Compound & Space group & System & Theory & Remark & Result & expt. \\
\hline
tI16-B$_{2}$CO & - & - & DD-RSH-CAM & - & computed smallest direct gap 5.765 eV & - \\
Sr$_{3}$ZrTi$_{2}$O$_{9}$ & P$\bar{3}$m1 & lattice fixed to that of Ba$_{3}$ZrTi$_{2}$O$_{9}$ & DFT-r2SCAN & - & computed smallest direct gap 2.745 eV & - \\
Rb$_{2}$KCu$_{3}$Sb$_{2}$ & R$\bar{3}$m & - & DFT-r2SCAN & - & computed smallest direct gap 1.497 eV & - \\
cinnabar-type CdTe & - & - & DFT-HSE06 & doubtful & computed smallest direct gap 0.924 eV; median energy of the optical transitions 4.066 eV & CdTe (F-43m): band gap = 1.44 eV \\
Ba$_{3}$W$_{2}$O$_{9}$ & R$\bar{3}$m & at 3 GPa & DFT-HSE06 & - & computed smallest direct gap 4.228 eV & - \\
Au$_{3}$NbS$_{3}$Se & R3m & lattice fixed to that of Ag$_{3}$NbS$_{3}$Se & DFT-HSE06 & - & computed smallest direct gap 2.200 eV; hole mass (harmonic mean over directions) 0.526 m_e & - \\
rock-salt SrO & Fm-3m & - & DFT-r2SCAN & - & computed smallest direct gap 3.846 eV & smallest direct gap = 5.79 eV (NaCl type, single crystal, 2 K, direct gap at X point) \\
In$_{4}$Ga$_{2}$P$_{5}$As & P3m1 & +4.5% [1$\bar{1}$00] uniaxial strain & DFT-HSE06 & - & computed smallest direct gap 0.640 eV; energy relative to the unstrained cell 15.30 meV/atom; uniaxial stress, positive in tension 5.052 GPa & - \\
Ba$_{2}$Cu$_{2}$ZnO$_{2}$S$_{2}$ & I4/mmm & lattice fixed to that of Sr$_{2}$Cu$_{2}$ZnO$_{2}$S$_{2}$ & DFT-HSE06 & - & computed smallest direct gap 2.623 eV & - \\
cubic vacancy-ordered double perovskite Rb$_{2}$TeI$_{6}$ & - & - & r2SCAN0 & - & computed smallest direct gap 3.008 eV & - \\
Ga$_{2}$Te$_{5}$ & I4/m & +3% [100] uniaxial strain & DFT-PBEsol & - & computed smallest direct gap 0.804 eV & Ga2Te5 (I4/m): smallest direct gap = 1.36 eV (film, optical absorption corrected for scattering) \\
MgCN$_{2}$ & R$\bar{3}$m & -3% [0001] uniaxial strain & DFT-PBEsol & - & computed smallest direct gap 4.339 eV & - \\
LiCd$_{2}$InSe$_{4}$ & I$\bar{4}$2m & biaxially strained by +3% in the (001) plane & DFT-r2SCAN & - & computed smallest direct gap 1.524 eV & - \\
Ta$_{2}$SnO$_{6}$ & C2/m & -2.4% biaxial (001) strain at constant perpendicular cell length & DFT-HSE06 & - & computed smallest direct gap 3.381 eV & - \\
RbLiCuAs & P2$_{1}$/m & biaxially strained by +3% in the (001) plane & GLLB-SC & - & computed smallest direct gap 2.040 eV & - \\
Mg$_{2}$Cu$_{4}$SiGeS$_{6}$Se$_{2}$ & Cm & at 10 GPa & OFR2 & - & computed smallest direct gap 1.369 eV & - \\
SrNiSO$_{6}$ & P312 & biaxially strained by +0.5% in the (0001) plane & DFT-r2SCAN & - & computed smallest direct gap 1.509 eV & - \\
Li$_{2}$NbVS$_{4}$ & P$\bar{6}$m2 & - & DFT (LDA) & - & computed smallest direct gap 0.656 eV & - \\
C2H7N3Se2 & P-1 & - & DD-r2SCANH & - & computed smallest direct gap 2.428 eV & - \\
Ag$_{2}$CdGeSe$_{3}$Te & Cm & +1% [100] uniaxial strain & HSE12s & - & computed smallest direct gap 0.788 eV & - \\
C$_{2}$H$_{12}$Tl$_{2}$N$_{2}$ & P2$_{1}$/c & - & B3PW91 & - & computed smallest direct gap 5.069 eV & - \\
AsSe2 & C2 & - & HSE06+D3 & - & computed smallest direct gap 2.164 eV & - \\
TlPbGeO$_{3}$F & P$\bar{6}$m2 & at 5 GPa & SCAN0 & - & computed smallest direct gap 4.783 eV & - \\
MgZnTe2 & Pmn21 & +3% uniaxial strain along [100] & DD-RSH-CAM & - & computed smallest direct gap 2.744 eV & - \\
PbTiGeO$_{5}$ & C2/c & at 16 GPa & DFT-HSE06 & - & computed smallest direct gap 2.749 eV; median energy of the optical transitions 8.042 eV & - \\
Li$_{2}$CdSiS$_{2}$Se$_{2}$ & Cc & biaxially strained by +1.5% in the (001) plane & DFT-HSE06 & - & computed smallest direct gap 2.905 eV & - \\
Ge2Sb2Se5 & Cm & +0.5% uniaxial strain along [100] & evGW0@r2SCAN & doubtful: the gap is so narrow that the bands may be crossed or inverted & computed smallest direct gap 0.132 eV & - \\
HfGa2F8 & C2/m & - & mBEEF & - & computed smallest direct gap 4.597 eV & - \\
MgNb$_{2}$O$_{6}$ & P$\bar{3}$1m & - & DFT-HSE06 & - & computed smallest direct gap 4.884 eV & MgNb2O6 (Pbcn): optical gap = 4.2 eV (single crystal, 15 K, optical absorption edge) \\
C$_{7}$H$_{9}$NO$_{2}$S & P1 & - & rVV10 & - & computed smallest direct gap 3.946 eV & - \\
Cs$_{2}$Hg$_{2}$Br$_{2}$I$_{3}$Cl & Pm & +1.6% [001] uniaxial strain & r2SCAN+D3(BJ) & doubtful: the cell may not be fully relaxed & computed smallest direct gap 2.519 eV & - \\
C$_{5}$H$_{4}$N$_{2}$O$_{3}$Se$_{2}$ & P$\bar{1}$ & at 1.5 GPa & PBEsol+D3 & - & computed smallest direct gap 2.295 eV & - \\